compound & symmetry & method & result & lab value \\
\hline
florenskyite (TiFeP) & - & r2SCAN+rVV10 & magnetic moment 0.00 μB per atom & - \\
TlCu$_2$VO$_4$ & P$\bar{4}$2$_1$c, tetragonal & r2SCAN & formation energy -1.48 eV atom⁻¹ & - \\
InAsF$_6$ & R$\bar{3}$, rhombohedral & r2SCAN & formation energy -2.26 eV atom⁻¹ & - \\
Föppl-structure dilithium peroxide & - & r2SCANh & calculated E$_g$^dir 4.08 eV; crystallographic density D$_x$ 2.41 g/cm3; energy above the convex hull of competing phases -22 meV per atom & optical gap 3.0 eV (powder, 295 K, UV/Vis diffuse reflectance), density 2.36 g/cm³ (hexagonal) \\
Sr4ZnRe2O12 & R-3m & r2SCAN & formation energy -2.49 eV atom⁻¹ & - \\
B2 TmTl & - & PBE & crystallographic density D$_x$ 11.65 g/cm3; energy above the convex hull of competing phases -1 meV per atom; DOS at the Fermi level 0.83 per eV per atom & - \\
Os$_3$Ir & P6$_3$/mmc, hexagonal & PBE & formation energy -0.01 eV atom⁻¹ & - \\
RbTaF$_6$ (rubidium hexafluorotantalate(V)) & R$\bar{3}$, rhombohedral & r2SCAN & V/N 16.2 Å³/atom & - \\